First-principles data

FeMnNi6 (No. 123); PET-OMat-S (machine-learned potential); C44: 134.3 GPa
ordered W0.5Mo0.5SSe (No. 187); MACE-MPA-0+D3(BJ) (machine-learned potential); C44: 12.25 GPa; Poisson's ratio (Voigt–Reuss–Hill average): 0.230
BaGa2 (No. 129); PET-OMAD-S (machine-learned potential); C44: 13.35 GPa
ordered In0.5Ga0.5AlO3 (No. 146); SevenNet-0 (machine-learned potential); C44: 65.05 GPa; Poisson's ratio (Voigt–Reuss–Hill average): 0.309; polycrystalline longitudinal sound velocity: 7.294 km s⁻¹; v_t (polycrystal): 3.834 km s⁻¹; elastic Debye temperature θ_D: 590.1 K
C2NbY (No. 166); MACE-MPA-0 (machine-learned potential); C44: 122.3 GPa
Te-I; PBE+D3(BJ); C44: 47.61 GPa; Poisson's ratio (Voigt–Reuss–Hill average): 0.231; polycrystalline longitudinal sound velocity: 3.223 km s⁻¹; v_t (polycrystal): 1.906 km s⁻¹; elastic Debye temperature θ_D: 197.9 K [lab value: C44 = 31.8 GPa (single crystal), Poisson's ratio = 0.33 (hexagonal), longitudinal speed of sound = 2610 m/s (hexagonal, 293 K), transverse speed of sound = 1.41 km/s (polycrystal, 98% dense, ultrasonic pulse-echo), Debye temperature = 153 K (trigonal)]
ordered Hf0.2Zr0.8O2 (No. 87); SevenNet-l3i5 (machine-learned potential); C44: 61.09 GPa
Zn2TiSiO6 (P4/mmm); rigid-ion Morse (force field); C44: 132.9 GPa
AlHfNi6 (No. 123); MACE-MPA-0 (machine-learned potential); C44: 121.4 GPa; Poisson's ratio (Voigt–Reuss–Hill average): 0.278; polycrystalline longitudinal sound velocity: 5.556 km s⁻¹; v_t (polycrystal): 3.083 km s⁻¹; elastic Debye temperature θ_D: 444.9 K
ordered Hg0.5Zn0.5Te (No. 160); PET-MAD-S 1.6 (machine-learned potential); C44: 16.07 GPa; Poisson's ratio (Voigt–Reuss–Hill average): 0.319; polycrystalline longitudinal sound velocity: 3.120 km s⁻¹; v_t (polycrystal): 1.607 km s⁻¹; elastic Debye temperature θ_D: 168.9 K
AsBiNa6 (No. 187); PET-MAD-S 1.6 (machine-learned potential); C44: 6.63 GPa; Poisson's ratio (Voigt–Reuss–Hill average): 0.289; polycrystalline longitudinal sound velocity: 3.260 km s⁻¹; v_t (polycrystal): 1.775 km s⁻¹; elastic Debye temperature θ_D: 194.7 K
LaMnMg2 (P4/mmm); MACE-MPA-0 (machine-learned potential); C44: 41.87 GPa; Poisson's ratio (Voigt–Reuss–Hill average): 0.221; polycrystalline longitudinal sound velocity: 3.795 km s⁻¹; v_t (polycrystal): 2.271 km s⁻¹; elastic Debye temperature θ_D: 261.3 K